- GeSi5 (C2/m): r²SCAN heat of formation 0.0 eV per atom
- CaIn2O4 (P21/m): vdW-DF3-opt2 volume per atom 14 Å^3/atom
- ordered MgAs0.5P3.5 (P1): r²SCAN heat of formation -0.4 eV per atom
- GaTaO4 (Cmmm), +1% uniaxial strain along [100]: r²SCAN volume per atom 11 Å^3/atom
- Ag2ZnGeS2Te2 (Fmm2): PET-OMAD-S (machine-learned potential) lowest optical-branch frequency at the BZ center (negative for an imaginary mode) 37.01 1/cm
- Mg2CdZn3Te6 (P3m1): PET-OMat-S (machine-learned potential) shear modulus (VRH average) 15.62 GPa, polycrystalline Young's modulus (Hill) 41.17 GPa, elastic constant C11 61.19 GPa, elastic constant C12 26.30 GPa, elastic constant C13 22.99 GPa, elastic constant C33 71.89 GPa
- IrAlS (Pmn21): SOGGA (remark: doubtful) ⟨ε∞⟩ 18.31, n∞ (orientational average) 4.279
- BaNiRhP2 (I-4m2): r²SCAN+rVV10 heat of formation -1.0 eV per atom
- Cs2CuInCl6 (Fm-3m): HSE06 calculated Eg (direct) 1.524 eV
- Sc3Te2Se (P-3m1): MACE-MPA-0 (machine-learned potential) lowest optical-branch frequency at the BZ center (negative for an imaginary mode) 80.75 1/cm
- Rb2InBi (Cmcm): r²SCAN heat of formation -0.3 eV per atom
- Sr2CaAu3Si6 (C2/m): vdW-DF3-opt2 volume per atom 21 Å^3/atom
- NaBaSrO6I (R3): MACE-MPA-0 (machine-learned potential) lowest optical-branch frequency at the BZ center (negative for an imaginary mode) 75.33 1/cm
- K6O2Te (P-31m): PBEsol elastic constant C33 20.72 GPa, elastic constant C44 8.19 GPa, Poisson's ratio (Hill) 0.303, vL (polycrystal) 3.306 km s⁻¹, polycrystalline transverse sound velocity 1.757 km s⁻¹, Debye temperature (elastic) 181.2 K
- AlSiSe (R-3m): r²SCAN+rVV10 volume per atom 23 Å^3/atom
- NbCoGa2 (P4/mmm): WC net magnetic moment μ 0.1 Bohr magnetons per atom
- NbRuGe (P-6m2): PBEsol B0 228 GPa
- In3Al3Sb5As (P3m1): HSE12 calculated Eg (direct) 0.659 eV
- ZrPt8 (I4/mmm), on the lattice of WPt8: GFN1-xTB (tight binding) lowest optical-branch frequency at the BZ center (negative for an imaginary mode) 71.36 1/cm
- VWCN (P3m1): OFR2 electronic density of states near the Fermi level (within about 0.2 eV) 0.197 states/eV per atom, mean carrier speed at the Fermi energy 2.727 10⁵ m/s
- Na2HfCl4Br2 (I4/m): r²SCAN+D3(BJ)-ATM lowest optical-branch frequency at the BZ center (negative for an imaginary mode) -52.87 1/cm, ⟨ε∞⟩ 2.962, n∞ (orientational average) 1.721, birefringence (ne − no) 0.071
- Li2HfCl6 (R-3), -1% uniaxial strain along [11-20]: PET-OMat-S+D3(BJ) (machine-learned potential) lowest optical-branch frequency at the BZ center (negative for an imaginary mode) 87.16 1/cm
- Pb2CdSn2S5 (R-3m): LDA (remark: without LO-TO splitting) highest optical phonon frequency at Γ 240 1/cm
- Ti3WAu2 (P4/mmm): LDA (remark: doubtful: it includes the strain energy of another functional's geometry) heat of formation -0.3 eV per atom
- FeSi-type RuSi (P213), +2.25% biaxial strain in the (001) plane, other dimensions held: HSE06 calculated Eg (direct) 0.835 eV, ΔE vs. the undeformed cell 20.14 meV/atom, mean in-plane normal stress in the tension-positive convention 10.73 GPa; vs experiment: unstrained RuSi (P213): band gap 0.26 eV (electrical transport)
- KAuSe2O8 (P-1), on the lattice of RbAuSe2O8: HSE06+BSE binding energy of the lowest zero-momentum exciton 2.477 eV, lowest dipole-allowed exciton energy 2.744 eV
- delafossite CuInO2, +1.2% shear strain between [11-20] and [1-100]: LDA ΔE vs. the undeformed cell 0.314 meV/atom, shearing stress 0.623 GPa
- RuPdNi2 (P4/mmm): PBEsol lowest optical-branch frequency at the BZ center (negative for an imaginary mode) 155.2 1/cm
- V4SnN2O (P-6m2), on the lattice of Ti4SnN2O: PBEsol electronic density of states near the Fermi level (within about 0.2 eV) 1.029 states/eV per atom
- VAl2F4 (I4/mmm): HSE06 calculated energy band gap 0.0 eV
- Cu2HgGeSe2Te2 (Fmm2), -1.6% biaxial strain in the (010) plane: HSE06 (remark: doubtful) calculated energy band gap 0.4 eV
- MnFeSn2 (Fm-3m): HSE06 (remark: without LO-TO splitting) highest optical phonon frequency at Γ 137 1/cm